## Al1 Cu1 Mg1 [Imma], pressure: 10 GPa
optB88-vdW results
volume: 14.4 Å^3/atom

## Ca1 Cu2 Sr3 [P4/mmm]
SevenNet-0 (machine-learned potential) results
remark: without LO-TO splitting
highest phonon wavenumber at q = 0 (without LO–TO splitting): 122 cm⁻¹

## BaGa3Al [I4mm]
HSE06 hybrid DFT results
remark: doubtful: it includes the strain energy of another functional's geometry
formation energy from the elements: -0.44 eV per atom

## titanium monoboride [Pnma]
DFT-LDA results
electronic density of states near the Fermi level (within about 0.2 eV): 0.507 states/eV per atom

## Ag2 Cs3 P2 Rb1 [Pm]
r2SCAN+D4+SOC results
computed lowest direct bandgap: 1.235 eV

## As1 Bi3 Nb3 Ta1 [Pmm2]
DFT (PBEsol) results
bulk modulus B_0: 133 GPa

## Ti3S2Se4 [P3m1]
TPSS results
remark: doubtful: it includes the strain energy of another functional's geometry
formation energy from the elements: -1.22 eV per atom

## Ga1 Nb1 Zn2 [P4/mmm]
LAK results
electronic density of states near the Fermi level (within about 0.2 eV): 0.190 states/eV per atom
average Fermi velocity: 8.155 10⁵ m/s

## 2H-molybdenum(IV) telluride [P6_3/mmc]
DFT-LDA results
computed lowest direct bandgap: 0.983 eV
experiment: smallest direct gap = 1.03 eV (room-temperature photoluminescence)

## Mg1 Nb2 Ni3 [P4/mmm]
HSE06 hybrid DFT results
volume: 13.8 Å^3/atom

## Cl4 K1 Tl1 [I4_1/a]
DFT (PBEsol) results
formation energy from the elements: -1.19 eV per atom

## Zr8Pt2CuNi [I4/mmm]
r2SCAN meta-GGA results
electronic density of states near the Fermi level (within about 0.4 eV): 0.706 states/eV per atom
highest Γ-point phonon frequency of the simulation cell: 229.4 cm⁻¹
Zr4PtCu–Zr4PtNi mixing energy (P4/mmm endmembers as reference): 6.025 meV/atom

## In5Ga2P5As2 [R3m], at 2 GPa
r2SCAN meta-GGA results
computed energy band gap: 0.63 eV

## TiHf2NbC4 [Pmm2]
DFT-LDA results
formation energy from the elements: -0.91 eV per atom

## Co1 Pd2 Si6 [P-3m1]
PET-OMat-S (machine-learned potential) results
remark: doubtful: it relaxed to a cell whose proportions differ from the given one's by over 8%; without LO-TO splitting
highest phonon wavenumber at q = 0 (without LO–TO splitting): 367 cm⁻¹

## Ge2Si [P-3m1], +0.75% biaxial strain in the (0001) plane
r2SCAN meta-GGA results
lattice parameter a: 3.983 Å
length of lattice vector c: 9.651 Å
theoretical density: 4.342 g/cm3
average nearest-neighbor distance: 2.419 Å
shortest Ge–X distance (X in the first shell): 2.406 Å
distance from Ge to its farthest first-shell neighbor: 2.450 Å

## Cd1 Cl1 I3 Rb2 [Immm]
r2SCAN meta-GGA results
volume: 41.3 Å^3/atom

## As3 Ga4 P1 [R3m]
r2SCAN meta-GGA results
volume: 22.1 Å^3/atom

## purple plague (AuAl2) [Fm-3m]
PET-OMat-S (machine-learned potential) results
volume: 18.5 Å^3/atom
experiment: volume = 18.00 Å³/atom (diffraction)

## Mn3 Nb2 Si1 [R-3m]
MACE-MPA-0 (machine-learned potential) results
formation energy from the elements: -0.40 eV per atom

## Ca1 Pt2 Sr1 Zn1 [Imm2]
r2SCAN+rVV10 results
formation energy from the elements: -0.85 eV per atom

## HfRh2Cu [Fm-3m]
DFT-LDA results
formation energy from the elements: -0.63 eV per atom

## Sc1 Ti5 [P-62m], lattice fixed to that of ScZr5
PET-OMAD-S (machine-learned potential) results
lowest ω_opt(Γ) (< 0 if imaginary): -30.56 cm⁻¹

## C3 V1 Zr2 [Immm]
PET-MAD-S 1.6 (machine-learned potential) results
bulk modulus B_0: 231 GPa